AlBAs2 (No. 51) was studied in PW91, where its calculated band gap equals 0.00 eV. Within r²SCAN, MnSrF5 (No. 19) is found to have a net magnetization of 0.57 μ_B/atom. Within PET-OMat-S (machine-learned potential), ilmenite FeTiO3 (No. 148) (+1% biaxial strain in the (0001) plane) is found to have a volume per atom of 11.0 Å3/atom. When unstrained FeTiO3 (R-3) is measured, the volume is 10.53 Å³/atom (diffraction). A nanosheet of HfSe2 (+1.6% uniaxial strain in its plane, at right angles to a shortest lattice vector) was studied in GGA-PBE, where its ionisation energy equals 5.76 eV. AuCo3In4 (P3m1) was studied in vdW-DF-C09, where its net magnetization equals 0.49 μ_B/atom. InAl3P2As2 (Pmm2) (-1.6% uniaxial strain along [100]) was studied in r²SCAN, where its lattice parameter a equals 3.941 angstrom, its length of lattice vector b equals 4.019 angstrom, its c equals 11.46 angstrom, its mass density equals 3.729 g cm⁻³, its mean distance to the closest neighbouring atom equals 2.419 angstrom and its minimum first-shell coordination distance d_min of As equals 2.442 angstrom. Ga3AsSb2 (No. 119) (+2.4% uniaxial strain along [001], other dimensions held) was studied in GGA-PBEsol (remark: without LO-TO splitting), where its highest-frequency Γ mode without LO–TO splitting equals 232 cm-1. Within GGA-PBEsol, Zn4SnSeTe4 (No. 160) is found to have a formation enthalpy of -0.21 eV atom⁻¹. Within PBE0@PBE, Nb2Pd3Se8 (No. 55) is found to have a calculated band gap of 1.80 eV. Within GGA-PBEsol, VBe12 (No. 139) (remark: doubtful: it includes the strain energy of another functional's geometry) is found to have a formation enthalpy of -0.12 eV atom⁻¹. NbTiO4 (No. 65) was studied in LDA (remark: doubtful: it includes the strain energy of another functional's geometry), where its formation enthalpy equals -3.17 eV atom⁻¹. Mn3W2Si (No. 194) (-3.6% uniaxial strain along [0001]) was studied in GGA-PBEsol, where its average strain perpendicular to the loading direction equals 1.009 %.